formula, space group, system, experiment, method, remark, result
La4MnOSe6, P63mc, "Sr substituting for La (site 1 of 2), 1 in 8", -, GGA-PBEsol, -, calculated widest band gap in the vicinity of the Fermi level 0.353 eV
orthorhombic RbCs2I3, #71, "(100) surface plane, 10.6 Å film", -, HSE, -, mean nearest-neighbor separation 3.692 Å; height difference between the highest and lowest nuclei in the film 8.219 Å; shortest interatomic distance 3.584 Å
tetragonal AuPd3Fe2, #123, "(110) surface plane, 7.7 Å film", -, HSE, -, total magnetic moment per atom 1.28 μ_B/atom
tetragonal Co2IrTi3, #123, -, -, HSE, doubtful: it includes the strain energy of another functional's geometry, formation enthalpy -0.71 eV per atom
trigonal MoNa3Cl6, #163, -, -, HSE, -, calculated widest band gap in the vicinity of the Fermi level 3.750 eV; calculated energy gap between occupied and unoccupied states 3.750 eV; highest spin moment of any atom 2.328 Bohr magnetons
rhombohedral Ge5Si4C, #160, "(11-20) surface plane, 5.7 Å film", -, HISS, -, calculated electronic band gap 0.00 eV
rhombohedral Cu2YMg2Ge2, #166, "(11-20) surface plane, 8.4 Å film", -, r²SCAN, -, DOS within ~0.2 eV of EF 0.220 states/eV per atom
α-GeSe, -, -, "band gap 1.0 eV (single crystal, optical absorption)", r²SCAN, -, calculated widest band gap in the vicinity of the Fermi level 1.029 eV; calculated energy gap between occupied and unoccupied states 1.029 eV